Calculated properties

Within HSE06, Na₂ScInCl₆ (R3) (uniaxial strain ∥ [1-100]: +2.25%) is found to have a computed VBM–CBM gap of 3.69 eV.

PbSi6CGe6 (Cm) (+1% biaxial strain in the (001) plane, other dimensions held) was studied in WC, where its computed VBM–CBM gap equals 0.00 eV.

Experiment gives unstrained SiO2 (quartz, P3121) a band gap of 9.0 eV (approximate). α-cristobalite SiO₂ (+4.5% shear deformation between [001] and [110]) was studied in LDA, where its computed VBM–CBM gap equals 5.34 eV.

Experiment gives NaSb (P21/c) a band gap of 0.82 eV. NaSb (P2₁/c) was studied in PBEsol, where its computed VBM–CBM gap equals 0.35 eV.

Ni₈Sb₂P (C2/m) was studied in r2SCAN, where its computed VBM–CBM gap equals 0.00 eV.

MnNi2Co3 (C2/m) was studied in HSE06, where its computed VBM–CBM gap equals 0.00 eV.

Within r2SCAN+D3(BJ), Sn₂Pt₃S₅Se₅ (P3m1) (remark: doubtful: the gap is so narrow that the bands may be crossed or inverted) is found to have a computed VBM–CBM gap of 0.06 eV.

ZnGa3 (P4/mmm) (+1.5% uniaxial strain along [110], other dimensions held) was studied in AM05, where its computed VBM–CBM gap equals 0.00 eV.

Mo₅Al₂ (R-3m) (in the Fe₅Al₂ lattice) was studied in PBEsol+DMFT, where its computed VBM–CBM gap equals 0.00 eV.

BaAuF₅ (P-1) was studied in HSE06, where its computed VBM–CBM gap equals 3.54 eV.

Within r2SCAN0, Hf₂Sn₃S₂Se₈ (P3m1) ((0001)-plane biaxial strain: +4.5%) is found to have a computed VBM–CBM gap of 2.16 eV.

Within PBEsol+D3(BJ), Cu₄CdAl (C2/m) (in the Cu₄ZnAl lattice) is found to have a computed VBM–CBM gap of 0.00 eV.

In the lab, LiGaSe2 (Pna21) shows a band gap of 3.13 eV (295 K, optical transmittance). Within LDA, LiGaSe₂ (Ibam) is found to have a computed VBM–CBM gap of 1.59 eV.

Within LAK, BaPtN (P4₂/mmc) is found to have a computed VBM–CBM gap of 0.00 eV.

Within HSE06, ordered In₂.₅Ga₀.₅Se₄ (I-4) (in the In₅GaS₈ lattice) is found to have a computed VBM–CBM gap of 0.00 eV.

Within rev-vdW-DF2, KOsOCl₄ (C2/m) (uniaxial strain ∥ [010]: +1.6%) is found to have a computed VBM–CBM gap of 0.00 eV.

Pt₆GaSn (Fm-3m) was studied in HSE06, where its computed VBM–CBM gap equals 0.00 eV.

Within HSE06, MgZn₅S₄Se₂ (P3m1) (4 GPa) is found to have a computed VBM–CBM gap of 2.94 eV.

CsNaMnH₆ (F-43m) was studied in HSE06, where its computed VBM–CBM gap equals 4.17 eV.

As measured, unstrained Bi2Sn2O7 (phase not stated) has an optical gap of 2.75 eV (Tauc plot, hydrothermal powder, UV-vis diffuse reflectance). Within HSE06, pyrochlore Bi₂Sn₂O₇ (Fd-3m) ((110)-plane biaxial strain: -2%) is found to have a computed VBM–CBM gap of 3.79 eV.

Within HSE06, Sc3SbIn2F14 (Imm2) is found to have a computed VBM–CBM gap of 5.02 eV.

Ta₃C (Cmcm) was studied in PBEsol, where its computed VBM–CBM gap equals 0.00 eV.

LaPtAs (I4₁md) was studied in LDA, where its computed VBM–CBM gap equals 0.00 eV.

Within r2SCAN, AuAg₄ (Immm) is found to have a computed VBM–CBM gap of 0.00 eV.

Ta6V2Pt (Immm) was studied in r2SCAN, where its computed VBM–CBM gap equals 0.00 eV.

Within BLYP, SnTe₂ (Pa-3) ((111)-plane biaxial strain: -1.5%) is found to have a computed VBM–CBM gap of 0.00 eV.

Fe₂Co₇Ni₃ (Cm) was studied in HSE12s, where its computed VBM–CBM gap equals 0.00 eV.

RbRuO₃ (P2₁/c) (in the KRuO₃ lattice) was studied in HSE06 (remark: doubtful), where its computed VBM–CBM gap equals 2.21 eV.

SrN₆ (P2₁/m) (uniaxial strain ∥ [100]: +0.5%) was studied in revM11, where its computed VBM–CBM gap equals 10.34 eV.

Within HSE06, NiTeMoO6 (P21212) (remark: not the ground state) is found to have a computed VBM–CBM gap of 3.92 eV.

Within HSE06, Ba₂Ga₃Al₄Ge (P-4m2) ((001)-plane biaxial strain: +3%) is found to have a computed VBM–CBM gap of 0.00 eV.

In the lab, CsBr (Pm-3m) shows a band gap of 7.18 eV. B2 CsBr was studied in GW (G₀W₀@r2SCAN), where its computed VBM–CBM gap equals 6.96 eV.